Calculated properties

PbSi₅N₈ (space group F4̄3m, No. 216) / GFN1-xTB (tight binding) / mean atomic volume: 9.9 A^3/atom
3R-WS2 (space group R3m) / optB88-vdW / mean atomic volume: 18.4 A^3/atom [experiment: volume 17.74 Å³/atom (diffraction)]
AuSn₈Sb (space group C222, No. 21) / PBEsol / heat of formation: -0.02 eV/atom
InAlAsSb (space group P3m1) / PBE (remark: doubtful) / Hill-averaged shear modulus GH: 25.41 GPa / Hill-averaged Young's modulus: 64.85 GPa / C11: 85.18 GPa / C12: 34.85 GPa / C13: 22.94 GPa / C33: 102.7 GPa
Pb₃ZnS₄ (space group R3̄m, No. 166), at 0.5 GPa / PBEsol / mean atomic volume: 22.8 A^3/atom
NaNbOH3 (space group P-1) / PBEsol (remark: doubtful: it includes the strain energy of another functional's geometry) / heat of formation: -0.62 eV/atom
CrNiTe₂ (space group P3̄m1, No. 164), +3% uniaxial strain along [11-20] / SevenNet-0 (machine-learned potential) / strain energy Es: -1.203 meV/atom / uniaxial stress σ (positive in tension): 0.159 GPa
MoS₂, two-dimensional (2D) nanosheet, +2.4% biaxial strain in its plane / RPBE / harmonic mean of the directional hole effective masses: 1.543 m₀ / strain energy Es: 16.31 meV/atom / mean in-plane 2D stress (positive = tensile): 3.482 N/m
Au4BN2Cl (space group P4/mmm) / PET-OMAD-S (machine-learned potential) / heat of formation: 0.50 eV/atom
Hf₂CN (space group R3̄m, No. 166), +1% uniaxial strain along [0001] / LDA / mean atomic volume: 11.7 A^3/atom
K6TaNbS16 (space group C2) / PBE / average distance from the S site to its first coordination shell: 2.088 Å
Ta₂NbW₃ (space group Cmmm, No. 65), +1% biaxial strain in the (001) plane / PBE / mean density of states in a window of roughly ±0.2 eV centred on EF: 0.723 states/eV per atom
Fe4Pd (space group I4/mmm) / PBE / density: 8.638 g/cm^3 / mean nearest-neighbour distance: 2.510 Å / a-axis lattice constant: 2.888 Å / length of lattice vector c: 15.20 Å / mean Fe-site bond distance (CN = 12): 2.639 Å
PbZrN2 (space group P3m1) / HSE06 / computed minimum direct band gap: 1.704 eV
rock-salt TiN (space group Fm-3m) / PBE+SOC / mean density of states in a window of roughly ±0.2 eV centred on EF: 0.406 states/eV per atom / mean carrier speed at the Fermi energy: 7.256 10⁵ m/s
ZrCuHg₂ (space group F4̄3m, No. 216), +2% biaxial strain in the (001) plane / r2SCAN / computed band-gap energy: 0.00 eV